With SevenNet-0 (machine-learned potential), we obtain for LaAl3C3 in P6_3/mmc (+1.2% biaxial strain in the (0001) plane) a volume per atom of 13.6 A^3/atom.

Calculations on Co2Ag3Cu11 in P3m1 with EAM (force field) yield a volume per atom of 13.0 A^3/atom.

With PET-MAD-S 1.6 (machine-learned potential), we obtain for InAsF4 in Cmmm a volume per atom of 18.5 A^3/atom.

Calculations on CaNi2As2 in I4/mmm with SevenNet-0 (machine-learned potential) yield a volume per atom of 16.7 A^3/atom.

With DFT (PBEsol), we obtain for LuNi2Si2 in I4/mmm (-3% biaxial strain in the (001) plane) a volume per atom of 13.7 A^3/atom.

With DFT (PBEsol), we obtain for Co9Cu5 in P3m1 a volume per atom of 10.7 A^3/atom.

When unstrained BN (P63/mmc) is measured, the volume is 9.04 Å³/atom (diffraction). Calculations on h-boron nitride in P6_3/mmc (-1% biaxial strain in the (0001) plane) with rVV10 yield a volume per atom of 9.0 A^3/atom.

With MEAM (force field), we obtain for MnCo2 in P-3m1 (at 5 GPa) a volume per atom of 11.1 A^3/atom.

With PET-OMAD-S (machine-learned potential), we obtain for ZrV3N4 in R-3m (at 2 GPa) a volume per atom of 9.2 A^3/atom.

With DFT (PBEsol), we obtain for wurtzite SnC in P63mc a volume per atom of 15.9 A^3/atom.

Calculations on CdSnS2 in P4/nmm (at 2 GPa) with DFT-LDA yield a volume per atom of 20.5 A^3/atom.

With DFT (PBE), we obtain for Ga7Sb2As5 in R3m a volume per atom of 25.6 A^3/atom.

Calculations on MgMnSSe in Pmm2 with PET-OMat-S (machine-learned potential) (remark: not the ground state) yield a volume per atom of 24.3 A^3/atom.

With DFT (PBE), we obtain for LaTaP2Br2 in R-3m a volume per atom of 24.9 A^3/atom.

Calculations on La2SiGeO7 in Cm with MACE-MPA-0+D3(BJ) (machine-learned potential) yield a volume per atom of 15.2 A^3/atom.

With DFT (PBE), we obtain for rhombohedral BiAlO3 a volume per atom of 11.4 A^3/atom.